Crystal, Space group, Method, Photon energy of Mn(II) emission [eV]
Ca3In2Cl8, R-3m, "a hybrid's calculation of manganese's light (HSE06 ΔSCF on r²SCAN+U's structure, scaled to measurement)", 1.987